Computed values

When orthorhombic perovskite lanthanum gallate is calculated with r2SCAN meta-GGA, the computed energy gap is 4.4 eV. In the lab, it shows a band gap of 4.4 eV.
When Ca3Zn3Bi2SbH3 (R3) is calculated with LAK (remark: doubtful: it includes the strain energy of another functional's geometry), the ΔH_mix relative to CaZnSbH (P3m1) and CaZnBiH (P3m1) is 0.809 meV per atom.
When Pd2PtIn3 (P-3m1) is calculated with r2SCAN+rVV10, the N(E) within ~0.2 eV of E_F is 0.309 states/eV per atom.
We ran Stillinger-Weber (force field) on ordered Zn₀.₇₅Hg₀.₂₅Se (#215) and found that its average volume per atom is 24 Å³/atom.
We ran WC on Sc₂CoIn (#123) and found that its computed energy gap is 0.0 eV.
We ran PET-OMat-S (machine-learned potential) on ZnAl4As4S (R3m) (+2.4% biaxial strain in the (0001) plane) and found that its average volume per atom is 24 Å³/atom.
When BaCaCuAl (R3m) is calculated with r2SCAN meta-GGA, the in-plane ρλ product is 24.54 10⁻¹⁶ Ω m² and the product of resistivity and electron mean free path along the c direction is 27.99 10⁻¹⁶ Ω m².
We ran GGA-PBEsol on Ga₄AsN₃ (#215) and found that its computed energy gap is 0.0 eV.
When Zr2Pd (C2/m) is calculated with r2SCAN meta-GGA, the average of the 12 shortest interatomic distances from the Pd site is 3.046 Å.
We ran G0W0+BSE on Cs₂TlPO₄ (#44) and found that its binding energy of the lowest zero-momentum exciton is 0.963 eV, its energy of the first bright exciton is 4.662 eV and its BSE refractive index at 589 nm is 1.864.
We ran optB88-vdW on KLi5H4At2 (C222) (remark: doubtful) and found that its harmonic average of the effective mass of holes over crystal directions is 1.089 m_0.
We ran r2SCAN meta-GGA on NaTbO₂ (#141) (-1% biaxial strain parallel to (001)) and found that its magnetization M is 1.5 μB/atom.